Calculated properties

PET-OMat-S (machine-learned potential) run on monoclinic Ba₃Sr₃P₃I₂Cl in Cm finished: average volume per atom = 36.9 Å^3/atom
rVV10 run on Mo2WSe6 in Cm, at 1 GPa finished: average volume per atom = 20.9 Å^3/atom
PET-MAD-S 1.6 (machine-learned potential) run on rhombohedral Nb₃V₃Ir₂ in R32 finished: average volume per atom = 15.4 Å^3/atom
PET-OMAD-S (machine-learned potential) run on orthorhombic Ba₂La₂AgAuSe₂Te₄ in Amm2 finished: average volume per atom = 30.7 Å^3/atom
DFT (PBEsol) run on In2GaAlP4 in P3m1, at 4 GPa finished: average volume per atom = 21.7 Å^3/atom
DFT (PBEsol) run on monoclinic PbZn₃Se₂Te₂ in Cm finished: average volume per atom = 28.4 Å^3/atom
DFT (r2SCAN) run on hexagonal CaAlSbO in P6₃mc finished: average volume per atom = 21.7 Å^3/atom
PET-OMat-S (machine-learned potential) run on SrYAu2Zn2 in P-3m1 finished: average volume per atom = 23.4 Å^3/atom
MACE-MPA-0 (machine-learned potential) run on trigonal MgYGaGe₂ in P3m1 finished: average volume per atom = 22.3 Å^3/atom
DFT-LDA run on rhombohedral SnSb₂Te₄ in R3̄m, +1.2% biaxial strain in the (0001) plane finished: average volume per atom = 31.5 Å^3/atom [measured: unstrained SnSb2Te4 (R-3m): volume = 31.94 Å³/atom (diffraction)]
AM05 run on HfMoCu in P4/nmm finished: average volume per atom = 15.7 Å^3/atom
r2SCAN+SOC run on trigonal Y₂ZrN₃ in P3̄m1 finished: average volume per atom = 13.6 Å^3/atom
PBEsol+D3(BJ) run on hexagonal fluorine in P6₃/m finished: average volume per atom = 17.1 Å^3/atom
HSE06+D3 run on rhombohedral bismuth(III) telluride in R3̄m, -3.6% uniaxial strain along [1-100] finished: average volume per atom = 34.1 Å^3/atom [measured: unstrained Bi2Te3 (R-3m): volume = 33.95 Å³/atom (diffraction)]
DFT (r2SCAN) run on monoclinic AuGeSiP₃ in Cm finished: average volume per atom = 19.8 Å^3/atom
DFT (r2SCAN) run on hexagonal ScP₂ in P6/mmm finished: average volume per atom = 16.7 Å^3/atom
hybrid DFT (HSE06) run on trigonal BaLaZn₂Si₂ in P3̄m1, +2% biaxial strain in the (0001) plane finished: average volume per atom = 25.5 Å^3/atom
DFT (r2SCAN) run on hexagonal silver(I) telluride in P6₃/mmc finished: average volume per atom = 25.4 Å^3/atom [measured: Ag2Te (P21/c): volume = 22.56 Å³/atom (297 K, diffraction)]
DFT-LDA run on Nb2Ru in P-3m1, at 4 GPa finished: average volume per atom = 15.7 Å^3/atom
optB88-vdW run on orthorhombic CoNiB₂ in Amm2 finished: average volume per atom = 8.0 Å^3/atom
hybrid DFT (HSE06) run on tetragonal AuGaSe₂ in P4₂/m, +2% biaxial strain in the (110) plane finished: average volume per atom = 34.7 Å^3/atom
hybrid DFT (HSE06) run on rhombohedral Al₄NP₂As in R3m, at 6 GPa finished: average volume per atom = 17.3 Å^3/atom
DFT-LDA run on orthorhombic SnCl₃Br in Pmn2₁ finished: average volume per atom = 29.0 Å^3/atom
BEEF-vdW run on trigonal Ti₆O in P3̄1m, +2% biaxial strain in the (11-20) plane finished: average volume per atom = 15.7 Å^3/atom [measured: unstrained Ti6O (P-31m): volume = 15.43 Å³/atom (diffraction)]